First-principles data

## Ag4Au3Bi4Cu in No. 121, lattice fixed to that of Ag4CuAu3Sb4
HISS results
D(E) averaged from about 0.4 eV below to about 0.4 eV above EF: 0.240 states/eV per atom

## CdS in No. 59
DFT-LDA results
volume: 26.8 Å3/atom
measured: CdS (F-43m): volume = 24.81 Å³/atom (diffraction)

## NaO2Ta in No. 194
HISS results
calculated Eg: 2.77 eV

## Al5PAs3Sb in R3m
r2SCAN0 results
calculated Eg: 1.88 eV